{"formula": "tetragonal K2MgGeTe4", "sg": "I-42m", "case": "(301) facet", "xc": "r2SCAN+rVV10", "specific surface energy [J/m^2]": 0.4}
{"formula": "MgVO3", "sg": "Cmcm", "xc": "DFT-HSE06", "theoretical direct band gap [eV]": 4.14}
{"formula": "orthorhombic La2NiN", "sg": "Cmcm", "xc": "isotropic Eliashberg theory in r2SCAN", "T_c (isotropic Migdal–Eliashberg) [K]": 1.5}
{"formula": "tetragonal Nd2Cu2Hg", "sg": "P4/mbm", "xc": "r2SCAN, from the optical spectrum", "plasma frequency of the Drude term [eV]": 3.92}
{"formula": "trigonal InGeTe3", "sg": "P-31m", "xc": "Boltzmann equation in r2SCAN+rVV10", "wave-like tunneling fraction of the lattice thermal conductivity at 300 K from the Boltzmann transport equation with r2SCAN [%]": 5.89, "ratio of κ_L in the most conductive direction to that in the least conductive at 300 K (Boltzmann transport, r²SCAN)": 2.96, "κ_lat along the lowest-conductivity axis (T = 300 K, r2SCAN+rVV10) [W/(m K)]": 0.76, "average frequency-normalised phonon broadening at 300 K from r2SCAN including dispersion interactions [%]": 2.7, "average lattice thermal conductivity at 300 K from the Boltzmann transport equation with r2SCAN [W/(m K)]": 1.75, "experimental value": "InGeTe3 (R-3): thermal conductivity 0.78 W/(m K) (polycrystal, 295 K, laser flash with Dulong-Petit heat capacity)"}
{"formula": "hexagonal ScGaO3", "sg": "P63cm", "xc": "r2SCAN+rVV10", "remark": "without LO-TO splitting", "highest-frequency Γ mode without LO–TO splitting [cm-1]": 724}
{"formula": "hexagonal Ti4Al3", "sg": "P6/mmm", "xc": "DFT-r2SCAN", "incompressibility [GPa]": 124}
{"formula": "monoclinic Mg2PtSi2", "sg": "C2/m", "case": "(20-1) facet", "xc": "DFT-r2SCAN", "specific surface energy [J/m^2]": 1.0}